[hybrid DFT (HSE06)] Ga₃Al₃P₄N₂ [P3m1], -1.2% biaxial strain parallel to (112̄0): calculated Eg^dir = 0.633 eV, strain energy Es = 3.609 meV atom⁻¹, average in-plane stress (tensile positive) = -2.890 GPa
[DFT (PBEsol)] In3AlO6 [Cmc21], on the lattice of Lu3AlO6: calculated Eg^dir = 0.277 eV
[TASK] 3R-Lu₂CCl₂, -2% uniaxial deformation along [11̄00]: calculated Eg^dir = 1.730 eV
[DFT (LDA)] nitrogen dioxide (NO₂) [P1̄]: calculated Eg^dir = 2.591 eV
[GW (G₀W₀@PBE)] ScGaN₂ [P3m1]: calculated Eg^dir = 3.203 eV
[hybrid DFT (HSE06)] Sc2In3YN6 [P3m1]: calculated Eg^dir = 2.539 eV
[DFT (r2SCAN)] SrGeH₆ [R3̄m]: calculated Eg^dir = 2.269 eV
[TASK] C₉Cl₅N [P1̄]: calculated Eg^dir = 3.069 eV
[r2SCAN+rVV10] 1T-tin(IV) selenide: calculated Eg^dir = 1.443 eV; vs lab value: smallest direct gap 1.62 eV (optical measurement)
[hybrid DFT (HSE06)] Ir₂Sn₂SeS [Pc], +2.4% biaxial strain parallel to (010): calculated Eg^dir = 1.271 eV, hole eff. mass (directional harmonic avg.) = 0.312 mₑ, strain energy Es = 19.49 meV atom⁻¹, average in-plane stress (tensile positive) = 6.478 GPa
[TASK] HfSi₅N₈ [I4̄]: calculated Eg^dir = 4.878 eV
[DFT (r2SCAN)] BaCaMg₄As₄ [Cmmm]: calculated Eg^dir = 1.177 eV
[DD-r2SCANH] theta-aluminum oxide [C2/m], under +3.38% shear between [100] and [010]: calculated Eg^dir = 8.742 eV; vs lab value: unstrained Al2O3 (α, R-3c): band gap 8.8 eV (300 K)
[DFT (PBEsol)] Pb₃Mg₂S₅ [C2/m], keeping the Pb₃Cd₂S₅ lattice: calculated Eg^dir = 1.235 eV
[optB88-vdW] Ga₃AlP₂SbAs [P1], at 2 GPa: calculated Eg^dir = 0.370 eV
[HSE06+D3(BJ)] NbOBrI₂ [C2/m], +1% biaxial strain parallel to (010): calculated Eg^dir = 1.440 eV
[hybrid DFT (HSE06)] K₂BrI [P4/mmm]: calculated Eg^dir = 5.081 eV, hole eff. mass (directional harmonic avg.) = 1.204 mₑ
[DFT (LDA)] Li₅PS [P4/mmm]: calculated Eg^dir = 1.994 eV
[HISS] magnesium sulphide (MgS) [F4̄3m]: calculated Eg^dir = 5.095 eV
[DSH] C23H12F3NO6Se4 [P-1]: calculated Eg^dir = 2.939 eV
[hybrid DFT (HSE06)] β-Y2Si2O7 [C2/m], at 3 GPa: calculated Eg^dir = 6.694 eV
[DFT (r2SCAN)] C₄H₉NO₄Se [Pc], at 2 GPa: calculated Eg^dir = 4.191 eV
[LAK] CBrN [Pmmn], at 1.5 GPa: calculated Eg^dir = 5.544 eV
[DD-r2SCANH] rhombohedral selenium [R3̄], at 3 GPa: calculated Eg^dir = 1.845 eV; vs lab value: Se (P3221) at ambient pressure: smallest direct gap 1.95 eV (at an unstated temperature)
[PBE0@PBE] SrCaZr₂O₆ [I4̄2m]: calculated Eg^dir = 6.404 eV
[HSE12] InAlB2P4 [P3m1]: calculated Eg^dir = 0.828 eV
[GW (G₀W₀@r2SCAN)] aluminium sulfide (Al₂S₃) [I4₁md]: calculated Eg^dir = 5.094 eV; vs lab value: Al2S3 (P61): band gap 4.1 eV
[DD-r2SCANH] Ca3PClBr2 [P4/mmm], on the lattice of Ca3AsClBr2: calculated Eg^dir = 3.333 eV
[HSE12] Na₄AlGa₃O₈ [P1], keeping the Cu₄AlGa₃O₈ lattice: calculated Eg^dir = 5.930 eV
[DFT (LDA)] arsenic monoselenide (AsSe) [P2₁/c], +1% uniaxial deformation along [010]: calculated Eg^dir = 1.276 eV
[MGGAC] SnSi4O9 [C2], at 4.5 GPa: calculated Eg^dir = 3.522 eV
[DSH] LaKSeTe [R3m]: calculated Eg^dir = 3.522 eV